Simulation summary

Y4RhAg(100) in F-43m by r2SCAN+rVV10 → surface energy 1.32 J/m2
Zn8Ti7RuN16 in P1, no spin by r2SCANh → calculated band gap 1.44 eV
rock salt ThN by r²SCAN → volume 17.3 Å³/atom [observed: volume 17.07 Å³/atom (diffraction)]
LaWBO6(100) in P2_1 by band alignment in G0W0 (on r2SCAN's bands) → ionisation energy by G0W0 9.64 eV, electron affinity by G0W0 3.32 eV
CaFe2Si4O12 in C2 by r2SCAN+U → volume 11.3 Å³/atom
Ti5MoN6 in C2/m, dilute-limit Sn incorporation by r²SCAN → heat of solution of Sn 3.66 eV, heat of solution of Sn at saturation 3.66 eV, change of volume by one atom of Sn 7.1 Å³
CaLa2Se4 in I-42d by derived from HSE06, and from the study of doping limits (r2SCAN, against HSE06's band edges) → span between the two doping limits 1.32 eV
Ba3U2N6 in I4/mmm by r²SCAN → bulk modulus 88 GPa